DFT results

r2SCAN run on cubic perovskite BaNbO3 (Pm-3m), +2% biaxial strain in the (110) plane finished: DOS within ~0.2 eV of EF = 0.263 states/eV per atom, E(ε) − E(0) = 10.11 meV/atom, average in-plane normal stress (+ tensile, − compressive) = 6.071 GPa
PBEsol run on Ag3NbSe3Te (R3m) finished: k at 193 nm = 1.144
r2SCAN run on Ni2MoS2Se4 (P3m1) finished: theoretical band gap Eg = 0.0 eV
PBEsol run on InGaBi2 (Ama2) finished: theoretical band gap Eg = 0.0 eV
MS-PBEl run on tetragonal U3Si finished: DOS within ~0.2 eV of EF = 1.988 states/eV per atom, energy relative to the Fmmm phase = 0.640 meV/atom
PBEsol run on Lu4CGa2 (I4/mmm) (remark: without LO-TO splitting) finished: top zone-centre optical mode = 504 cm^-1
r2SCAN run on rock-salt ZnTe (Fm-3m) finished: DOS within ~0.2 eV of EF = 0.468 states/eV per atom, mean Fermi speed = 6.089 10⁵ m/s
v2-sregTM run on Al5NAs3Sb (Cm) finished: DOS within ~0.2 eV of EF = 0.051 states/eV per atom
PBEsol+D3 run on BaZnGa2In (I-4m2), lattice fixed to that of BaZnGa2Al finished: theoretical band gap Eg = 0.0 eV
PET-OMAD-S (machine-learned potential) run on Sc3BiS2 (Immm) finished: G_VRH = 44.84 GPa, E_Hill = 115.1 GPa, Poisson's ratio (Voigt–Reuss–Hill average) = 0.284, vL (polycrystal) = 5.139 km s⁻¹, vt (polycrystal) = 2.824 km s⁻¹, Debye characteristic temperature from elastic data = 344.8 K
r2SCAN run on ZrPt6Ag (Amm2) finished: DOS within ~0.4 eV of EF = 0.751 states/eV per atom, relative energy vs. P4/mmm ordering = 10.02 meV/atom
r2SCAN+D3(BJ) run on La3Al15Si5O37 (Cc) (remark: doubtful: the cell isn't fully relaxed) finished: ΔHf = -3.2 eV atom⁻¹
LAK run on CrRu3 (Pm-3m), uniaxially strained by +1.6% along [001] finished: DOS within ~0.2 eV of EF = 1.057 states/eV per atom, mean Fermi speed = 4.443 10⁵ m/s, E(ε) − E(0) = 2.602 meV/atom, longitudinal stress in uniaxial tension (+) or compression (−) = 3.950 GPa
HSE06 run on MnFe2Al3 (P4/mmm) (remark: doubtful: it relaxed to a cell whose proportions differ from the given one's by over 8%) finished: theoretical band gap Eg = 0.0 eV
r2SCAN run on Nb6AlPb (Pm-3) finished: DOS within ~0.2 eV of EF = 1.344 states/eV per atom
HSEsol run on CaAl2S4 (I422), uniaxially strained by -0.8% along [100] finished: theoretical band gap Eg = 4.4 eV [measured: unstrained CaAl2S4 (Fddd): band gap = 4.83 eV (single crystal, 13 K, optical absorption)]
PBEsol run on MgAl2O4 spinel (Fd-3m), under biaxial strain of -1.5% in the (110) plane (remark: doubtful: two programs disagree under PBEsol) finished: direction-averaged hole mass mh (harmonic mean) = 1.840 m_e
PET-MAD-S 1.6 (machine-learned potential) run on Be2Ge2P3Sb (C2) (remark: without LO-TO splitting) finished: top zone-centre optical mode = 577 cm^-1
HSE06+D3 run on C4Cl6Ge2O4Ru (P21/c) finished: theoretical band gap Eg = 4.4 eV
r2SCAN run on V2Ta4C3N3 (P3m1), lattice fixed to that of V2W4C3N3 finished: B0 = 398 GPa
PBEsol run on Sr2PtNiO6 (R-3) finished: average volume per atom = 12 Å³ per atom
B3PW91 run on Ga4Al4Se7S (P3m1), at 1.5 GPa finished: theoretical direct gap Eg,dir = 2.354 eV
r2SCAN+D3(BJ) run on Nb2Pt3S4Se6 (P3m1) finished: DOS within ~0.4 eV of EF = 0.341 states/eV per atom
TPSSh run on Cd5MgSe4Te2 (P3m1) finished: theoretical band gap Eg = 1.0 eV
vdW-DF-C09 run on NaNbS2 (P-6m2) finished: elastic stiffness constant C33 = 159.6 GPa, elastic stiffness constant C44 = 36.02 GPa, Poisson's ratio (Voigt–Reuss–Hill average) = 0.257, vL (polycrystal) = 5.970 km s⁻¹, vt (polycrystal) = 3.413 km s⁻¹, Debye characteristic temperature from elastic data = 433.4 K
PBEsol run on Sc4C3P (R-3m) finished: elastic stiffness constant C33 = 186.3 GPa, elastic stiffness constant C44 = 80.74 GPa, Poisson's ratio (Voigt–Reuss–Hill average) = 0.291, vL (polycrystal) = 7.782 km s⁻¹, vt (polycrystal) = 4.223 km s⁻¹, Debye characteristic temperature from elastic data = 585.4 K
PBEsol run on Ga4Al3SbAs6 (R3m) finished: ΔHf = -0.3 eV atom⁻¹
r2SCAN run on La3Ag3Bi4 (I-43d) finished: theoretical direct gap Eg,dir = 0.755 eV
PET-OMat-S (machine-learned potential) run on Au8Zn3 (C2/m) finished: ΔHf = -0.2 eV atom⁻¹
PET-OMat-S (machine-learned potential) run on SnZnSSe (Pmmn) finished: average volume per atom = 23 Å³ per atom
HSE06 run on V6MnCo (Cmmm), at a pressure of 7.5 GPa finished: theoretical band gap Eg = 0.0 eV
rev-vdW-DF2 run on NbSn2S2Se4 (P3m1), under biaxial strain of -2.4% in the (0001) plane finished: DOS within ~0.2 eV of EF = 0.538 states/eV per atom, E(ε) − E(0) = 13.01 meV/atom, average in-plane normal stress (+ tensile, − compressive) = -3.468 GPa